Computed values

ScSeCl (space group Pmmn)
functional: r²SCAN+D3(BJ)
remark: doubtful
hole conductivity effective mass (directional harmonic mean): 0.568 mₑ

IrRhNiAg (space group Cmm2)
functional: GGA-PBEsol
formation energy per atom: 0.3 eV per atom

Hf3Fe (space group Pm-3n)
functional: AM05
remark: not the ground state
average volume per atom: 18 A^3/atom

NbCo₂ (space group P6₃/mmc), uniaxial strain ε = -1% along [0001]
functional: GGA-PBEsol
average volume per atom: 12 A^3/atom
lab value: unstrained NbCo2 (Fd-3m): volume 12.95 Å³/atom (diffraction)

Sr2Os4GeP3 (space group Amm2), at 12 GPa
functional: CHGNet 0.3.0 (machine-learned potential)
average volume per atom: 16 A^3/atom

AgZnInTe₃ (space group Cm)
functional: GGA-PBEsol
formation energy per atom: -0.3 eV per atom

V₂WFe₂ (space group R3̄m)
functional: MACE-MPA-0 (machine-learned potential)
bulk elastic modulus: 196 GPa

Ru2As2TeSe (space group P-1)
functional: r²SCAN
average volume per atom: 19 A^3/atom

BaCdTiSe4 (space group P21/m), +2% biaxial strain in the (100) plane
functional: r²SCAN
distance from Ti to its farthest first-shell neighbor: 2.394 Å
relative change in the (100) interplanar spacing: -1.432 %

CsHgTlCl6 (space group P312)
functional: PET-OMAD-S (machine-learned potential)
Hill shear modulus: 4.50 GPa
Young's modulus (Voigt–Reuss–Hill average): 12.31 GPa
single-crystal elastic constant C11: 24.81 GPa
single-crystal elastic constant C12: 16.25 GPa
single-crystal elastic constant C13: 7.36 GPa
single-crystal elastic constant C33: 29.33 GPa

Ag2Li2TiS4 (space group I-42m)
functional: HSE
average volume per atom: 21 A^3/atom

Mn2Li3Au3 (space group Pmmm)
functional: r²SCAN
remark: not the ground state
formation energy per atom: -0.3 eV per atom

La3PdNi2 (space group P4/mmm)
functional: r²SCAN+rVV10
formation energy per atom: -0.4 eV per atom

MgHg₂ZnSe₄ (space group Ama2)
functional: r²SCAN
remark: doubtful: it includes the strain energy of another functional's geometry
formation energy per atom: -0.7 eV per atom

LiHfIrSn (space group F4̄3m)
functional: DFT-LDA
minimum optical phonon frequency ω_min at the Γ point (imaginary modes negative): 154.4 1/cm

YAg₂Pb₂ (space group I4/mmm)
functional: PET-OMAD-S (machine-learned potential)
formation energy per atom: -0.1 eV per atom

HfSnS₂Te₂ (space group P3̄m1)
functional: vdW-DF2
DOS within ~0.2 eV of E_F: 0.205 states/eV per atom

InSb₅Te₉ (space group P3m1)
functional: HSEsol
calculated E_g^dir: 0.463 eV

SrNbF₆ (space group Fm3̄m)
functional: PET-MAD-S 1.6 (machine-learned potential)
average volume per atom: 21 A^3/atom

Pt₂Al₃ (space group P6₃/mmc), at 6 gigapascals
functional: EAM (force field)
remark: doubtful: it relaxed to a cell whose proportions differ from the given one's by over 8%
average volume per atom: 16 A^3/atom

W₃MoGe₂Si₆ (space group Pm), uniaxial ε_[010] = +3%, ε_⊥ = 0
functional: rSCAN
DOS within ~0.4 eV of E_F: 0.133 states/eV per atom

HfPtO₄ (space group C2/m)
functional: vdW-DF-cx
calculated E_g: 1.3 eV

RuNi3 (space group Pm-3m)
functional: OFR2
formation energy per atom: 0.2 eV per atom

Mo₃Ru₄Ti (space group I4/mmm)
functional: r²SCAN
single-crystal elastic constant C33: 367.9 GPa
single-crystal elastic constant C44: 95.05 GPa
Poisson's ratio (Voigt–Reuss–Hill average): 0.358
polycrystalline P-wave velocity: 6.020 km s⁻¹
shear sound speed (polycrystalline): 2.833 km s⁻¹
elastic Debye temperature θ_D: 387.6 K

LuGa₂Al₂ (space group I4/mmm), +2% (001) biaxial strain, out-of-plane dimension fixed
functional: CHGNet 0.3.0 (machine-learned potential)
E(ε) − E(0): 6.440 meV per atom
⟨σ_∥⟩ (tension positive): 2.742 GPa

Hf4Mn2Fe3Co3 (space group C2/m)
functional: MACE-MPA-0 (machine-learned potential)
Hill shear modulus: 65.99 GPa
Young's modulus (Voigt–Reuss–Hill average): 173.9 GPa
ΔE relative to the P1̄ configuration: 1.564 meV per atom
Poisson's ratio (Voigt–Reuss–Hill average): 0.318
polycrystalline P-wave velocity: 4.633 km s⁻¹
shear sound speed (polycrystalline): 2.395 km s⁻¹

Fe₅Pt₄Ni (space group P4/mmm), uniaxial strain ε = +1.5% along [001]
functional: EAM (force field)
E(ε) − E(0): 0.410 meV per atom
σ_uniaxial (tensile > 0): 0.723 GPa

Sn₃CdS₄ (space group P4̄3m)
functional: PET-OMat-S (machine-learned potential)
average volume per atom: 33 A^3/atom

Ge₈Bi₂AsP₃ (space group Pm)
functional: MACE-MPA-0 (machine-learned potential)
Hill shear modulus: 22.59 GPa
Young's modulus (Voigt–Reuss–Hill average): 59.86 GPa
Poisson's ratio (Voigt–Reuss–Hill average): 0.325
polycrystalline P-wave velocity: 3.661 km s⁻¹
shear sound speed (polycrystalline): 1.864 km s⁻¹
elastic Debye temperature θ_D: 224.4 K

TiCo4Ga3 (space group I4/mmm), at 9 GPa
functional: GGA-PBEsol
magnetic moment per atom: 0.1 μB/atom

CdPbAs₂ (space group Amm2)
functional: PET-OMAD-S (machine-learned potential)
bulk elastic modulus: 44 GPa

orthorhombic KAlO₂, biaxially strained by +1.6% in the (001) plane
functional: r²SCAN
average high-frequency dielectric constant: 2.577
mean long-wavelength refractive index: 1.605
lab value: unstrained KAlO2 (Pbca): refractive index 1.603 (at 589 nm)